Formula  Symmetry  Case  Method  Remark  Result  measured
single Ti atom inserted into an amorphous SiCN:H network with 39 at.% H  -  in charge state +1, EF = (E_VBM + E_CBM)/2, averaged over the most favourable site per cell  HSE06 on r²SCAN geometries  not checked against measurements; the glass is a bond-switching model  incorporation energy relative to an isolated Ti atom -3.87 eV  -
β-Ga₂O₃(010) slab with a fluorinated surface holding 11.6 F per nm²  -  ligand transfer F* + B(CH3)3 → CH3* + BF(CH3)2, which hands CH3 to a top Ga atom (originally bonded to 3 F and 2 O), 1.37 nm² surface cell  ωB97M-V//r²SCAN+rVV10  not checked against measurements; the surface is metastable, as it has a lower form  pre-reaction adsorption energy, negative for a bound state -0.56 eV; reaction energy ΔE = E(separated products) − E(separated reactants) -0.55 eV; reaction energy to the adsorbed products, referenced to the separated reactants, excluding desorption -1.71 eV; E_des(product) 1.16 eV  -
NH₂/NH-terminated β-Si₃N₄(0001) (6.0 NH₂ nm⁻², 6.0 NH nm⁻²)  -  band of the N-H stretch of hydrogen-bonded NH2 bonded to Hf and Si (the lower in wavenumber of 2 such; one mode per cell) at the reacting site before the step N-HfCl2(NH2)* + NH3 → N-HfCl(NH2)2* + HCl (earlier: HfCl4 binds at N-H and loses Cl as HCl, then NH3 replaces the grafted group's Cl with NH2, releasing HCl), cell area 1.5 nm²  DFT (PBEsol)  not checked against measurements; rough, from few k-points  IIR per cell (in-plane, x + y) 560 km/mol  -
In-Ga-Zn oxide (amorphous, 2:3:1 metal atomic ratio)  -  O atom (bonded to 1 In and 2 Ga at 1.84 to 2.09 Å), undefected host, quenched structure no. 8  r²SCAN with semicore states  such values missed their lab check; a learned potential made the glass  ¹⁷O quadrupolar coupling constant C_Q 5.32 MHz  -
a-Ta₂O₅ (4.7 OH/nm²)  -  Al atom (in C3H8AlO2; bonded to 2 O, and to 2 O of the surface) of the adsorbed product of the step O-AlMe(OiPr)* + H2O → O-Al(OH)(OiPr)* + CH4 (earlier: AlMe2(OiPr) monomer binds at O-H and loses Me as CH4), θ = 0.79 nm⁻²  r²SCAN+rVV10  one small patch, and a learned potential made the glass; the surface is metastable, as it has a lower form; the product may have lower forms  Al-O bond length (min) 1.72 angstrom; longest Al–O bond length 1.73 angstrom; Al(adsorbate)-O(surface) bond distance 1.82 angstrom; vertical offset Δz from the highest non-H atom of the pre-adsorption surface -0.3 angstrom  -
titanium silicide TiSi₂  P6₂22, #180  crystal structure: C40  DFT (PBEsol)  -  a-axis length 4.687 angstrom; lattice parameter c 6.544 angstrom  TiSi2 (P6422): a = 4.69, c = 6.49 Å (film, Bragg-Brentano X-ray diffraction)
Pt(MeCp)Me3 adsorbed on Si(100)-(2×1), with one NH2 and one H on each dimer, and every NH2 on the same side of the row  -  intact molecule, surface coverage 0.85 nm^-2  ωB97M-V//r²SCAN+rVV10  not checked against measurements  adsorption energy, defined as E(adsorbate/surface) − E(surface) − E(free adsorbate) -0.76 eV  -
near-interface oxygen interstitial in a-SiO₂/ML-MoS₂  -  0.1 Å into the monolayer MoS2 from interface 1, bonded to 1 S at charge 0, bonded to 1 S at charge -2  HSE06+D3(BJ)  one site in one model  total spin magnetic moment (q = 0) 0.00 Bohr magnetons; O–S bond length, the shortest bond of the O atom, in charge state 0 1.477 angstrom; IAO partial charge on O (charge state 0) -0.86 e  -
Ge(111), with one H on each top Ge atom  -  reaction Ge-H* + Si2Cl6 → Ge-Si(SiCl3)Cl2* + HCl (ligand exchange on a hydrogen-ended surface; SiCl3 = trichlorosilyl), 1.25 nm² cell  HSE06-D3(BJ)//r²SCAN+rVV10  not checked against measurements  barrier height referenced to the adsorbed state 2.08 eV; TS energy vs. separated reactants 1.51 eV; activation energy of the reverse reaction starting from the adsorbed products 1.75 eV; maximum uphill energy along the full pathway through desorption, from any state to any later one 2.08 eV  -
hydroxylated monoclinic HfO2(-111), with 2.3 terminal OH and 2.3 bridging OH per nm²  -  band of the rock of CH2 bonded to Al and C (mixed with the Al-O stretch of OH bonded to Al and Hf; bend of OH bonded to Al and Hf; the higher in wavenumber of 2 such; one mode per cell) at the reacting site after the step O-H* + AlEt3 → O-AlEt2* + C2H6, 1.3 nm² cell  rev-vdW-DF2  not checked against measurements; the product may have lower forms  IR band intensity per simulation cell (electric field along the surface normal) 32 km/mol  -
the gas-phase reaction HfCp2Cl2 + cyclo[OSiH2OSiH2OSiH2] → Hf(OSiH2OSiH2OSiH2(cyclo[CHCHCHCHCH]))CpCl2  -  second reactant: a molecular model of a siloxane ring of three Si; surface modeled: silica  ωB97M-V//ωB97X-D3(BJ)  not checked against measurements; another of the model's groups binds in the highest saddle, which may lie too low  ΔH‡(298 K) relative to separated reactants on the singlet surface 146.6 kJ/mol  -
HO₂⁻ oxidation of the Si-Si bond in SiH₃-SiH₃, a cluster model of silicon, in water  -  1 explicit waters beyond the reactants, c(etchant) = 1 mol/L, multistep oxidation  PBE0-D3(BJ)/SMD//B3LYP-D4  this method missed its lab check; with so few waters the barrier may be far off  activation free energy at 25 °C (largest rise from the reactants or any earlier minimum) 29.8 kJ/mol; log10(k_Eyring/s⁻¹) per bond at 25 °C with 1 mol/L etchant 7.6  -
amorphous In-Zn oxide (In:Zn = 1:3)  -  O atom (bonded to 2 In and 2 Zn; 2.83 Å from the defect) at an O vacancy (charge 0; the missing O was bonded to 2 In and 1 Zn; nearest metals Zn at 1.2 Å, In at 1.9 Å, In at 2.1 Å, Zn at 3.2 Å and Zn at 3.4 Å)  r2SCAN meta-GGA  such values missed their lab check; a learned potential made the glass  ¹⁷O quadrupolar coupling constant C_Q 4.11 MHz; asymmetry parameter of the nuclear quadrupole interaction 0.12  -
Ti2AlC  P63/mmc  K migration by the vacancy mechanism, on Al's site, paired with a vacancy of Al  PBEsol on r²SCAN geometries  the same calculation in r2SCAN missed its lab check; a structure wasn't relaxed in its final electronic state  extrinsic diffusion activation energy (fixed vacancy concentration) 0.51 eV  -
decomposition of adsorbed BH₂N(C(CH₃)(NCH₃))(CH₃) to adsorbed N,N'-dimethylacetamidinate and adsorbed BH₂ over Ru(101̄1)  -  Me-amd: N,N'-dimethylacetamidinate  optB88-vdW//rev-vdW-DF2  the same calculation in rev-vdW-DF2 missed its lab check; a lower, chelated state may have been missed  transition-state energy relative to the adsorbed reactant 1.16 eV  -
NH₂-terminated α-cristobalite SiO₂(101) (4.9 NH₂/nm²)  -  surface Si atom (bonded to 3 O, and to O of the adsorbate; 1.6 Å below the adsorbate-free surface's top heavy atom) beside reacted O3 (split into H2NO (with NH2 from the slab, with no bond to the surface) and O2 (on Si)), θ = 0.61 nm⁻²  PBEsol ΔSCF on r²SCAN+rVV10 geometries  its lab check passed, but had no case like this; one of several forms of this termination; the surface is metastable, as it has a lower form; other products may be lower  BE(Si 2p3/2) relative to E_vac of the surface prior to adsorption (single-line experimental calibration) 106.87 eV; ΔBE(Si 2p3/2) vs. the substrate peak 0.08 eV  -
non-crystalline Hf₂Si₂O₅N₂  -  reaction Si-N + H2 → Si-H + H-N of one molecule with one Si-N bond, at one 1.68 Å bond picked as typical, with the attacked Si bonded to 2 O and 2 N, and the leaving N to 2 Si and 1 Hf at angles of 126° and 134° to the bond  transition-state theory on r²SCAN+rVV10  not checked against measurements; a learned potential made the glass; may be several orders of magnitude too high; the search is unsure in glasses with a metal; the attacked bond doesn't fully break; a higher saddle may lie on the way; no tunnelling or back reaction  log10 of the rate constant in s⁻¹ from the pre-reaction complex at 25 °C -17.9; log10 of the rate in s⁻¹, normalized per bond, at the equilibrium gas loading for 1 bar and 25 °C -40.4  -
clean Cu(111) surface  -  N atom (bonded to 2 C and Sn; one of 2 alike) of intact adsorbed Sn(NMe2)4, θ = 0.67 nm⁻²  PBEsol ΔSCF on r²SCAN+rVV10 geometries  its lab check passed, but had no case like this; partly dissociated, with a bond stretched by over 18%; at best metastable, as a reacted form is lower  N 1s core-level binding energy relative to EF (calibrated against one experimental peak) 397.39 eV  -
clean W(110) surface  -  one impact of a neutral 25 eV Kr atom, 0° off-normal, 0 K slab, initial line of flight 0.87 Å from W in the top layer and 0.84 Å from W at z = 2.1 Å, depth z positive into the slab from the outermost host atom  r²SCAN molecular dynamics  one trajectory, not a mean  kinetic energy of the impinging particle at a simulation time of 53.3 fs 6.29 eV; kinetic energy of the impinging particle at a simulation time of 70.4 fs 6.40 eV; kinetic energy of the impinging particle at a simulation time of 101.2 fs 8.82 eV; kinetic energy of the impinging particle at a simulation time of 115.5 fs 9.04 eV; kinetic energy of the impinging particle at a simulation time of 129.7 fs 9.12 eV; kinetic energy of the impinging particle at a simulation time of 158.1 fs 9.12 eV  -
a-GaZnO (Ga:Zn = 2:1)  -  O atom (neighbours Ga at 1.83 Å (which has 4 O), Ga at 1.84 Å (5 O), Zn at 2.16 Å (6 O)), sample 1, generated by quenching, no defect introduced, smeared by 1 eV, energy axis anchored to the peak position measured for ZnO  r²SCAN with a full core hole  not checked against measurements; a learned potential made the glass  X-ray absorption cross-section σ at O K-edge peak 1 of 3 1.10 Mb; σ_abs at O K-edge peak 2 of 3 0.86 Mb; oxygen K-edge X-ray absorption cross section at peak 3 of 3 0.42 Mb  -
cubic In₂O₃  -  Gd on the In site (Gd_In), C2 site of the In sublattice, no net charge, 1x10^20 defects per cm^3  PBEsol (partly with r²SCAN force constants) + T-matrix and Boltzmann transport  the same calculation in r2SCAN missed its lab check  300 K lattice thermal conductivity with phonon MFPs boundary-limited to 20 nm 3.48 W/(m K); 300 K lattice thermal conductivity with phonon MFPs boundary-limited to 100 nm 5.76 W/(m K); 300 K lattice thermal conductivity with phonon MFPs boundary-limited to 1000 nm 9.66 W/(m K)  -
hydroxylated (1̄11) surface of monoclinic ZrO₂ with 4.5 bridging OH groups per nm²  -  N atom (bonded to 2 C and Hf, and to Zr of the surface; one of 2 alike) of intact adsorbed Hf(NMe2)4, θ = 0.75 nm⁻²  HSE06 ΔSCF on r²SCAN+rVV10 geometries  not checked against measurements; a bond of the surface opens  ΔEB(N 1s) vs. N bonded to 2 C and 1 Hf in Hf(NMe2)4(g) -0.52 eV  -
elementary step SiH₃CH₃* → SiH₂CH₃* + H* on the Pt-precovered (17.7 per nm²) Si-terminated PtSi(011) surface, axes b < a < c  -  surface cell area 1.58 nm²  optB88-vdW//rev-vdW-DF2  the same calculation in rev-vdW-DF2 missed its lab check on clean surfaces' barriers; an adsorbed state may be short-lived; it may split as it lands; no saddle was found on the path  energy barrier of the proposed pathway from the adsorbed reactant 0.00 eV  -
A-type La₂O₃  -  Co on the La site (Co_La), M_tot = 3 μ_B at q = -1, M_tot = 2 μ_B at q = -2, metastable state at q = -1  HISS  it has rearranged away from the named sites; this method missed its lab check  (−/2−) charge transition level above the VBM 4.24 eV; (−/2−) charge transition level below the CBM 1.65 eV  -